DFT-LDA gives shandite Ni3Pb2S2 an atomic volume of 16.5 Å³ per atom. When it is measured, the volume is 17.51 Å³/atom (diffraction). GGA-PBE gives LaVO2S (P4/mmm, No. 123) (remark: not the ground state) an atomic volume of 14.8 Å³ per atom. MACE-MPA-0 (machine-learned potential) predicts that RbVCl3 (rubidium vanadium chloride) (P6_3/mmc, No. 194) (under biaxial strain of +0.75% in the (0001) plane) has a frequency of the lowest Γ-point optical mode (negative values denote imaginary frequencies) of 20.43 cm⁻¹. GGA-PBE predicts that GeSiO4 (Cm, No. 8) (under biaxial strain of -3% in the (100) plane) has a CBM effective mass of 0.65 mₑ. r²SCAN gives NiFe intermetallic (C2/m, No. 12) a net magnetic moment μ of 1.72 μ_B/atom. Experimentally, Fe0.5Ni0.5 (alloy, Fm-3m) has a saturation moment per atom of 1.69 μB (experimental value quoted from Swartzendruber et al.). PBE+D2 predicts that ZrSi (P63/mmc) has an energy difference ΔE with respect to the Pnma phase of 832.8 meV per atom. GGA-PBE gives Sr2TiMoO6 (strontium titanium molybdenum oxide) (I4/m, No. 87) ([100] axis strained uniaxially by -3%) (remark: doubtful) a maximum local spin moment of 0.151 μB. HSE06@PBE predicts that Li2TaPO6 (R-3, No. 148) has a computed min. direct gap of 5.698 eV. GGA-PBE predicts that lanthanum yttrium oxide (P3m1, No. 156) (under biaxial strain of -1.2% in the (11-20) plane) (remark: without LO-TO splitting) has an ω_max(Γ) of 485 cm⁻¹. GGA-PBEsol gives PbBi5 intermetallic (P-62m, No. 189) (under 6 GPa) an atomic volume of 27.6 Å³ per atom. GGA-PBEsol gives Sc3Al2N5 (scandium aluminum nitride) (C2/m, No. 12) (under biaxial strain of -3% in the (100) plane) a lattice parameter along the a axis of 10.16 Å, a cell parameter along the b axis of 2.973 Å, a cell length c of 7.258 Å, a mass density of 4.441 g cm⁻³, a mean nearest-neighbour distance of 2.085 Å and a shortest Al–neighbor distance in the first coordination shell of 2.031 Å. GGA-PBEsol predicts that InLiH2F2 (R3m, No. 160) (under 4 GPa) has a lattice parameter along the a axis of 3.824 Å, a cell length c of 14.52 Å, a mass density of 4.384 g cm⁻³, a mean nearest-neighbour distance of 1.881 Å, a shortest In–neighbor distance in the first coordination shell of 1.733 Å and a distance from indium to the furthest atom in its first coordination sphere of 1.733 Å. GGA-PBE gives Cu2CdTiS4 (copper cadmium titanium sulfide) (I-42m, No. 121) (under biaxial strain of -2.25% in the (110) plane) an atomic volume of 20.2 Å³ per atom. MACE-MPA-0 (machine-learned potential) predicts that beta-silver aluminate has an atomic volume of 13.3 Å³ per atom. Experiment gives it a volume of 12.73 Å³/atom (diffraction). r²SCAN predicts that LiCr4Co3O12 (lithium chromium cobalt oxide) (Im-3, No. 204) has a net magnetic moment μ of 0.20 μ_B/atom. GGA-PBE predicts that hexagonal diamond silicon (under biaxial strain of -0.5% in the (10-10) plane) has a computed E_g of 0.37 eV. As measured, unstrained Si (4-layer polytype, P63/mmc) has a band gap of 1.2 eV (optical transmission).